At the r²SCAN level, trigonal PbCs2F6(10-10) surface (space group P-3m1) (film 11.1 angstroms in thickness) shows an ionization potential (IP) of 7.82 eV.
According to HSE06+D3(BJ), a nanosheet of monoclinic SnHf2S5Se (space group Cm) (1L nanosheet) has an ionization potential (IP) of 6.89 eV.
At the r2SCAN+D4 level, monoclinic Zn3Hg2S4Se(010) surface (space group Cm) (film 3.9 angstroms in thickness) shows an ionization potential (IP) of 6.07 eV.
At the r²SCAN level, orthorhombic Na2KP(010) surface (space group Pmmn) (film 6.4 angstroms in thickness) shows an ionization potential (IP) of 2.69 eV.
At the r2SCAN+rVV10 level, trigonal PdPtSrO6(11-20) surface (space group P312) (film 5.2 angstroms in thickness) shows an ionization potential (IP) of 6.57 eV.
According to LDA, tetragonal In2BaTe4(100) surface (space group I422) (film 8.5 angstroms in thickness) has an ionization potential (IP) of 5.69 eV.
According to r²SCAN, tetragonal Cu2MnMgS4(100) surface (space group I-42m) (film 8.0 angstroms in thickness) has an ionization potential (IP) of 5.04 eV.
According to r²SCAN, orthorhombic ordered Ge0.75Si0.25(010) surface (space group Pmm2) (19.5-Å-thick slab passivated with hydrogen) has an ionization potential (IP) of 4.29 eV.
At the PBEsol level, the (010) surface of In2TeMoO8 (space group Cmmm) (6.9 Å film) shows an ionization potential (IP) of 5.71 eV.
At the LDA level, rhombohedral SnPb3O6(11-20) surface (space group R-3) (film 5.9 angstroms in thickness) shows an ionization potential (IP) of 5.52 eV.
According to PBEsol, tetragonal ZnAu2At4(101) surface (space group I-42m) (film 17.1 angstroms in thickness) has an ionization potential (IP) of 5.02 eV.
According to MS-B86bl, the (010) surface of Hg2Zn3Se4Te (space group R3m) (8.4 Å film) has an ionization potential (IP) of 5.36 eV.
At the r²SCAN level, the (100) surface of CaMnF6 (space group C2/m) (11.7 Å film) shows an ionization potential (IP) of 9.02 eV.
At the PBEsol level, tetragonal ordered Sc0.5Al0.5N(001) surface (space group P4/nmm) (film 8.4 angstroms in thickness) shows an ionization potential (IP) of 3.14 eV.
In experiments on SnSe (orthorhombic (GeS-type, Pnma)), the ionisation energy is 4.92 eV ((100) face, XPS secondary cut-off). At the r2SCAN+rVV10 level, a nanosheet of monoclinic SnSe (space group P2_1/m) (4-layer) (remark: doubtful: the cells may differ in a second way, such as a distortion that only some of them made, so their differences needn't come from the stated change) shows an ionization potential (IP) of 4.39 eV.
According to HSE06, rhombohedral Ga3In2AsSb4(11-20) surface (space group R3m) (film 4.4 angstroms in thickness) has an ionization potential (IP) of 5.27 eV.
According to BLYP, rhombohedral KNCO(11-20) surface (space group R3m) (film 6.2 angstroms in thickness) has an ionization potential (IP) of 5.08 eV.
According to r²SCAN, rhombohedral TiBaF6(11-20) surface (space group R-3m) (film 14.8 angstroms in thickness) has an ionization potential (IP) of 9.52 eV.
At the LDA level, a nanosheet of monoclinic MoWSe2Te2 (space group C2/m) (1L nanosheet) (remark: doubtful) shows an ionization potential (IP) of 5.65 eV.
At the HSE06 level, tetragonal BiAlSr2O6(100) surface (space group I4/m) (film 11.1 angstroms in thickness) shows an ionization potential (IP) of 6.58 eV.
At the HISS level, a (010)-oriented slab of InCuS2 (≈8-Å-thick layer with the outermost S substituted by O, indices in the ordered crystal's lattice basis) shows an ionization potential (IP) of 5.83 eV.
At the HSE06 level, the (100) surface of Hg2SiS4 (space group I-42m) (8.7 Å film) shows an ionization potential (IP) of 6.92 eV.
At the HSE06 level, a Se-for-Te substitution (SeTe) in a sheet of WTe2 (Se doping level: 7.14%) (remark: doubtful) shows an ionization potential (IP) of 5.05 eV.
According to HSEsol, the (010) surface of SrCF (space group C2/m) (10.2 Å film) has an ionization potential (IP) of 5.39 eV.